DFT results

NaHCN2 (Pbcm, no. 57) by DFT-PBEsol -> a-axis length 3.442 Å, b-axis length 10.38 Å, c lattice constant 6.482 Å; vs observed: a = 3.531, b = 10.358, c = 6.486 Å (diffraction, on the paper's own axes)
Cd4HgZnTe6 (R3, no. 146) by DFT-r2SCAN -> a-axis length 7.926 Å, c lattice constant 22.56 Å